LDA gives Si1 Ti1 Zn2 in P4/mmm (+2% (001) biaxial strain, out-of-plane dimension fixed) a lowest zone-center optical phonon frequency (negative if imaginary) of 150.5 cm^-1.

LDA predicts that S in Cmcm (at 2 GPa) has a lowest zone-center optical phonon frequency (negative if imaginary) of 85.12 cm^-1.

HSE gives In1 O1 Sc1 Yb2 in P4/mmm a DOS near EF (about ±0.2 eV) of 0.204 states/eV per atom.

HSE gives Cl1 F3 Pd1 Rb2 in Amm2 (+4.5% [001]/[010] shear strain) a lowest zone-center optical phonon frequency (negative if imaginary) of 55.96 cm^-1.

HSE03+SOC gives Al3 B1 P3 Sb1 in Pmm2 a mean atomic volume of 20 A^3/atom.

rVV10 predicts that I in P2/c has a mean atomic volume of 42 A^3/atom. Experiment gives I (Cmce) a volume of 42.63 Å³/atom (diffraction).

r²SCAN gives Cu1 Nb1 Ni1 Ta1 in P4mm a ΔHf of 0.0 eV atom⁻¹.

PBEsol+SOC predicts that BaSrAg2P2 in P-3m1 (-1.2% biaxial strain in the (0001) plane) has a calculated band gap of 0.0 eV.

PET-OMAD-S (machine-learned potential) predicts that TiZn2Al in P4/mmm has a bulk modulus B0 of 97 GPa.

MACE-MPA-0 (machine-learned potential) gives Al1 Cu2 Rh1 in I4/mmm a C11 of 167.9 GPa, a C12 of 193.1 GPa, a C13 of 114.6 GPa, a C33 of 164.6 GPa and a C44 of 64.36 GPa.

GGA-PBEsol gives As1 P1 Sr3 in Pmmn a mean atomic volume of 31 A^3/atom.

PET-OMat-S (machine-learned potential) predicts that Ta1 Ti2 W5 in I4/mmm has a ΔHf of 0.0 eV atom⁻¹.